Calculated properties

| Compound | Symmetry | Case | Functional | Remark | Highest-frequency Γ mode without LO–TO splitting [cm-1] | lab value |
|---|---|---|---|---|---|---|
| Zn2ScIn3O8 | R-3m, #166 | - | r2SCAN+D3(BJ)-ATM | without LO-TO splitting | 611 | - |
| ZrO | Fm-3m, #225 | on the lattice of ZrC | GGA-PBEsol | without LO-TO splitting | 313 | - |
| Ba2LiAuAs2 | P-6m2, #187 | +1% biaxial strain in the (10-10) plane | PET-OMat-S (machine-learned potential) | without LO-TO splitting | 328 | - |
| Na2LiMoF6 | Fm-3m, #225 | - | PET-OMat-S (machine-learned potential) | without LO-TO splitting | 553 | - |
| PbS2 | I4/mcm | on the lattice of PbSe2 | N12 | without LO-TO splitting | 472 | - |
| In3AlAs3Sb | Pmm2, #25 | at 0.5 GPa | CHGNet 0.3.0 (machine-learned potential) | without LO-TO splitting | 237 | - |
| LaCl2I | R-3m | - | PET-OMAD-S+D3(BJ) (machine-learned potential) | without LO-TO splitting | 235 | - |
| Ba2SrAs2 | P-3m1, #164 | -0.75% biaxial strain in the (0001) plane | HSE06 | without LO-TO splitting | 146 | - |
| HfSnS4 | I-4 | - | r²SCAN | without LO-TO splitting | 388 | - |
| ScAgSSe | Cm, #8 | -1% biaxial strain in the (010) plane | GGA-PBEsol | without LO-TO splitting | 304 | - |
| IrPS | P2_13, #198 | +2.4% uniaxial strain along [001] | SevenNet-0 (machine-learned potential) | without LO-TO splitting | 359 | - |
| NaYIn2Cl6 | R3, #146 | - | PET-MAD-S 1.6 (machine-learned potential) | without LO-TO splitting | 274 | - |
| Sc5Ga3N8 | R-3m, #166 | - | PET-MAD-S 1.6 (machine-learned potential) | without LO-TO splitting | 722 | - |
| GaB2N2P | I-4m2, #119 | at 3 GPa | GGA-PBEsol | without LO-TO splitting | 938 | - |
| Cu2InGaTe4 | I-42m, #121 | +1% biaxial strain in the (001) plane | GGA-PBEsol | without LO-TO splitting | 210 | - |
| Cu2IrHg | P4/mmm, #123 | on the lattice of Cu2IrZn | r²SCAN | without LO-TO splitting | 268 | - |
| Ca2Sn | Fm-3m, #225 | on the lattice of Ca2Ge | r²SCAN | without LO-TO splitting | 211 | - |
| CdZn3O4 | Amm2, #38 | - | GGA-PBEsol | without LO-TO splitting | 574 | - |
| Ti3Cu | Pm-3n, #223 | - | GGA-PBEsol | without LO-TO splitting | 298 | - |
| SrCaO2 | R-3m, #166 | -3% biaxial strain in the (11-20) plane | r²SCAN | without LO-TO splitting | 479 | - |
| ScZrRhCu | F-43m, #216 | at 12 GPa | GGA-PBEsol | without LO-TO splitting | 258 | - |
| MgBePb2As4 | I-4, #82 | - | GGA-PBEsol | without LO-TO splitting | 505 | - |
| MoRh | P2/m, #10 | on the lattice of NbRh | GGA-PBEsol | without LO-TO splitting | 201 | - |
| BaCu2O2 | I4_1/amd, #141 | +4.5% shear strain between [001] and [100] | r²SCAN | without LO-TO splitting | 613 | - |
| Hf3NbNi2 | Fmm2, #42 | - | PET-OMat-S (machine-learned potential) | without LO-TO splitting | 254 | - |
| La4SiGeS2 | I-4m2, #119 | - | GGA-PBEsol | without LO-TO splitting | 232 | - |
| HfGe3O8 | C2/m, #12 | - | r²SCAN | without LO-TO splitting | 832 | - |
| CdZnSSe | P-4m2, #115 | - | r²SCAN | without LO-TO splitting | 299 | - |
| Cd5Se3Te2 | R3m, #160 | +0.75% uniaxial strain along [0001] | HSE06 | without LO-TO splitting | 193 | - |
| NaCl-type HfC | - | +1% biaxial strain in the (111) plane | HSE06 | without LO-TO splitting | 412 | - |
| hexagonal La2O3 | - | - | r²SCAN | without LO-TO splitting | 442 | highest zone-centre phonon 408 cm⁻¹ (single crystal, Raman spectroscopy) |
| Hf2Al | P6_3/mmc, #194 | - | HSE06 | without LO-TO splitting | 306 | - |